DFT results

We ran r2SCAN on CdLaSb2 (P4/nmm) and found that its volume per atom is 28.3 Å³ per atom.
When Al2Pt2Mg (P-3m1) is calculated with PBE, the volume per atom is 17.1 Å³ per atom.
We ran r2SCAN on CsCrSbO6 (P21/m) and found that its volume per atom is 18.0 Å³ per atom.
We ran r2SCAN+rVV10 on ScS (P63/mmc) and found that its volume per atom is 17.6 Å³ per atom. In experiments on ScS (Fm-3m), the volume is 17.23 Å³/atom (diffraction).
We ran r2SCAN on GaAl3O6 (Pna21) and found that its volume per atom is 9.3 Å³ per atom.
We ran r2SCAN+rVV10 on P2O3S2 (C2) and found that its volume per atom is 18.8 Å³ per atom. As measured, P2O3S2 (I-4c2) has a volume of 19.88 Å³/atom (diffraction).
When MgLi2F4 (P4_122) is calculated with r2SCAN, the volume per atom is 10.0 Å³ per atom.
We ran r2SCAN on PtPdS2 (P4_2/m) and found that its volume per atom is 17.3 Å³ per atom.